Formula; Space group; System; measured; Method; Remark; Result
H2CdO2; P-3m1; -; H2CdO2 (P-3m1): band gap = 4.45 eV (nanostructure, 40 nm, optical absorption); PBE+D3(BJ); -; computed energy band gap 1.69 eV
orthorhombic tridymite (silicon dioxide); C2221; uniaxial [010] strain of +1.5%; -; DFT-PBEsol; doubtful; mh* (harmonic average over directions) 2.591 m_0
Sn5MgO6; P4mm; -; -; PBE+D3(BJ); -; mh* (harmonic average over directions) 1.408 m_0
manganese thiochromite; C2/m; uniaxial ε_[010] = +2.4%, ε⊥ = 0; -; DFT-PBEsol; -; computed energy band gap 0.00 eV
ordered KCl0.2Br0.8; I4/mmm; -; -; DFT-r2SCAN; -; mh* (harmonic average over directions) 1.797 m_0
Cd3BiPAs2; P-6m2; -; -; MACE-MPA-0 (machine-learned potential); -; lowest optical phonon frequency at Γ (imaginary shown as negative) 17.62 cm⁻¹
Cu2In2O5; P63/mmc; -; -; DFT-PBE; -; "density of states N(E) averaged over approximately EF ± 0.4 eV 0.514 states/eV per atom; spin polarization around the Fermi energy -61.26 %; maximum local spin moment 0.589 Bohr magnetons"
ordered Hf0.5Zr0.5O2; P-4m2; -; -; DFT (LDA); without LO-TO splitting; maximum zone-center phonon frequency (no LO-TO splitting) 669 cm⁻¹
HfSi2O6; C222; under 4 GPa; -; DFT-PBE; -; computed energy band gap 5.00 eV
HfGeO4; I41/a; -1.5% uniaxial strain along [100]; -; HSE06@PBE; -; computed energy band gap 5.98 eV
La2O3; P-3m1; +2.4% biaxial strain in the (10-10) plane; La2O3 (C-form, Ia-3): optical gap = 5.6 eV (film, onset of strong absorption, UV absorption edge); GW (G₀W₀@PBE); -; computed smallest valence-to-conduction band gap at the same k-point 5.472 eV
Li2TaSbO6; R-3; -; -; DFT-PBE; -; bulk modulus B0 148 GPa
alpha-Si3N4; P31c; -0.5% biaxial strain in the (10-10) plane; unstrained Si3N4 (P31c): optical gap = 5.6 eV (powder, diffuse reflectance edge); HSE06@PBE; -; computed smallest valence-to-conduction band gap at the same k-point 6.142 eV
PbSn; R-3m; starting from the R3m structure; -; DFT-r2SCAN; -; energy relative to the P4/mmm phase -0.14 meV per atom
Hf2VSe6; -; free-standing 2D crystal, isotropic in-plane strain of +1.2%; -; WC; -; "density of states N(E) averaged over approximately EF ± 0.2 eV 0.526 states/eV per atom; spin polarization around the Fermi energy 84.70 %; maximum local spin moment 1.161 Bohr magnetons"
CaZn2Sb2; P-3m1; at 6 GPa; -; DFT-PBEsol; doubtful; density of states N(E) averaged over approximately EF ± 0.2 eV 0.046 states/eV per atom